DFT results

In2Ga4P5As [P3m1] was studied in r²SCAN+rVV10, where its calculated maximum gap around the Fermi energy equals 1.200 eV and its calculated HOMO-LUMO gap equals 1.200 eV.

Within DD-RSH-CAM, a neutral fluorine interstitial in trigonal ZrP2O6F2 [P-3, trigonal] (cell size N_atoms = 33) (remark: doubtful) is found to have a calculated maximum gap around the Fermi energy of 6.824 eV and a M_tot per cell of 1 Bohr magnetons.

A sulfur substitutional on nitrogen in orthorhombic Na5MoNO4 [Cmcm, orthorhombic] (1/4 substitution) was studied in DFT (LDA) (remark: doubtful), where its calculated maximum gap around the Fermi energy equals 2.225 eV.

An indium substitutional on germanium in tetragonal BeHgGeSe4 [I-4, tetragonal] (1/5 substitution) was studied in DFT-HSE06, where its calculated maximum gap around the Fermi energy equals 1.597 eV and its calculated HOMO-LUMO gap equals 0.000 eV.

Neutral antisite gallium on the phosphorus sublattice in CuPt-ordered Ga2PAs [R3m, rhombohedral] (cell size N_atoms = 28) was studied in DFT-r2SCAN, where its calculated maximum gap around the Fermi energy equals 0.949 eV and its calculated HOMO-LUMO gap equals 0.000 eV. Measurements on undoped Ga2PAs (alloy, F-43m) find a band gap of 2.0 eV (300 K).

monoclinic TiS3 [P2_1/m, monoclinic] was studied in optB86b-vdW, where its calculated maximum gap around the Fermi energy equals 0.236 eV and its calculated HOMO-LUMO gap equals 0.236 eV. In experiments on it, the optical gap is 1.0 eV (rounded literature value).

Within rVV10, a phosphorus substitutional on selenium (site 1 of 3) in monoclinic WMo3Se6Te2 [Cm, monoclinic] (1/12 substitution) is found to have a calculated maximum gap around the Fermi energy of 0.379 eV and a calculated HOMO-LUMO gap of 0.000 eV.

A nitrogen substitutional on oxygen (site 1 of 6) in monoclinic WMoO6 [Pm, monoclinic] (1/24 substitution) was studied in PBE0@PBE (remark: doubtful), where its calculated maximum gap around the Fermi energy equals 2.934 eV, its M_tot per cell equals 1 Bohr magnetons and its largest local magnetic moment (spin contribution) equals 0.276 Bohr magnetons.

Within r²SCANh+SOC, orthorhombic AlBNP [Pmc2_1, orthorhombic] is found to have a calculated maximum gap around the Fermi energy of 1.602 eV and a calculated HOMO-LUMO gap of 1.602 eV.

An indium substitutional on germanium in orthorhombic Ag2GeS3 [Cmc2_1, orthorhombic] (1/6 substitution) was studied in DFT-HSE06, where its calculated maximum gap around the Fermi energy equals 1.540 eV and its calculated HOMO-LUMO gap equals 0.000 eV. Measurements on undoped Ag2GeS3 (Cmc21) find a band gap of 1.98 eV (optical absorption edge).

A selenium substitutional on nitrogen (site 2 of 2) in β-NaFeO2-type MgSiN2 (3.12% Se substitution) was studied in DFT-PBEsol, where its calculated maximum gap around the Fermi energy equals 2.751 eV and its calculated HOMO-LUMO gap equals 0.569 eV. In the lab, undoped MgSiN2 (Pna21) shows a band gap of 5.6 eV (X-ray emission and absorption).

A ruthenium substitutional on hafnium in 1T-HfS2 [P-3m1, trigonal] (1/9 substitution) was studied in r²SCAN+rVV10 (remark: doubtful: the run may have ended in a false, metastable or unconverged electronic or spin state), where its calculated maximum gap around the Fermi energy equals 0.834 eV and its calculated HOMO-LUMO gap equals 0.000 eV. Measurements on HfS2 (P-3m1) find a band gap of 1.96 eV (n-type).

Within DD-PBE0, a niobium substitutional on silicon in pyrite-type SiN2 (1/16 substitution) (remark: doubtful) is found to have a calculated maximum gap around the Fermi energy of 2.047 eV.

MgC2 [P42/mnm] was studied in GW (G0W0 from r²SCAN), where its calculated maximum gap around the Fermi energy equals 4.473 eV and its calculated HOMO-LUMO gap equals 4.473 eV.

Within DFT-HSE06, a ruthenium substitutional on scandium in wolframite-type ScTaO4 (1/4 substitution) is found to have a calculated maximum gap around the Fermi energy of 2.276 eV, a calculated HOMO-LUMO gap of 2.276 eV, a M_tot per cell of 1 Bohr magnetons and a largest local magnetic moment (spin contribution) of 0.728 Bohr magnetons.

Within DFT-HSE06, trigonal Ga5AlAs4Sb2 [P3m1, trigonal] is found to have a calculated maximum gap around the Fermi energy of 0.366 eV and a calculated HOMO-LUMO gap of 0.366 eV.